Relaxed structures from a DFT study of Zr on Bi's site in Bi2Te3 (R-3m)

They can include metastable forms and reference structures, such as a clean host or a free molecule. Learned potentials proposed many of the starting structures, and made any amorphous part.

A periodic cell (Bi19Te30Zr, charge -1, net moment 2 μB), relaxed in DD-RSH-CAM:
50
Lattice="-10.9873 3.8061 0 -2.1975 6.3435 -10.4599 -2.1975 -8.8809 -10.4599" pbc="T T T"
Bi -13.173 -0.01 -18.885
Bi -8.741 -0.007 -18.91
Te -10.97 -1.277 -17.165
Te -13.192 2.513 -17.179
Te -6.599 -1.309 -17.122
Te -13.167 -2.474 -14.267
Te -4.368 -2.488 -14.291
Te -8.776 -2.474 -14.249
Te -10.944 1.274 -14.192
Te -6.57 1.313 -14.236
Te -13.14 5.127 -14.205
Te -8.822 5.097 -14.194
Bi -13.194 -0.001 -12.555
Bi -10.994 -3.771 -12.507
Bi -6.578 -3.799 -12.548
Bi -8.794 0.022 -12.531
Bi -4.381 0.021 -12.536
Bi -10.986 3.825 -12.502
Bi -6.628 3.799 -12.46
Bi -13.203 7.663 -12.496
Te -2.208 -8.874 -10.461
Te -8.786 -5.067 -10.481
Te -10.991 -1.252 -10.474
Te -6.585 6.333 -10.462
Te -4.401 -4.947 -10.43
Te -6.466 -1.343 -10.415
Te -8.795 2.537 -10.419
Te -4.409 2.523 -10.446
Te -11.017 6.337 -10.439
Te -2.283 -1.29 -10.333
Zr -4.375 -2.539 -8.578
Bi -2.18 -6.331 -8.377
Bi -8.757 -2.524 -8.436
Bi -11.022 1.264 -8.356
Bi -4.384 5.045 -8.384
Bi -8.795 5.07 -8.4
Bi -6.595 1.24 -8.336
Bi -2.234 1.223 -8.346
Te -6.435 -3.768 -6.916
Te -2.403 -3.734 -6.836
Te -4.415 -0.252 -6.754
Te -2.199 3.77 -6.651
Te -8.822 -0.059 -6.641
Te -11.003 3.765 -6.632
Te -6.618 3.754 -6.646
Te -2.212 -1.209 -3.785
Te -8.769 2.586 -3.782
Te -4.381 2.554 -3.809
Bi -2.219 1.268 -2.074
Bi -6.613 1.289 -2.029
